Calculated properties

hexagonal Fe2P by PBE -> atomic volume 11 Å³/atom [lab value: volume 11.46 Å³/atom (diffraction)]
Lu2Ni2Sn in Cmmm by r2SCAN -> atomic volume 19 Å³/atom
InKRb2F6 in I4/m, #87 by r2SCAN -> atomic volume 19 Å³/atom [lab value: volume 18.76 Å³/atom (270 K, diffraction)]
Mo3B2 in Cmmm, #65 by r2SCAN -> atomic volume 11 Å³/atom
Fe3Li4F12 in R-3, #148 by r²SCAN+U -> atomic volume 10 Å³/atom
Al3UC3 in P6_3/mmc, #194 by r2SCAN -> atomic volume 13 Å³/atom
NiMn3Zr2 in R-3m, #166 by r2SCAN -> atomic volume 16 Å³/atom
Y2Te3 in P-4m2, #115 by r2SCAN -> atomic volume 32 Å³/atom
C4H8S2Br2 in C2, #5 by r²SCAN+D4 -> atomic volume 14 Å³/atom
BiLa2O3Br3 in Pmmn, #59 by r2SCAN -> atomic volume 22 Å³/atom
open-framework Si (Si24) in Cmcm by LAK -> atomic volume 22 Å³/atom [lab value: Si (Fd-3m): volume 20.02 Å³/atom (diffraction)]
cotunnite-type SnCl2 in Pnma by optB86b-vdW -> atomic volume 26 Å³/atom [lab value: volume 26.49 Å³/atom (diffraction)]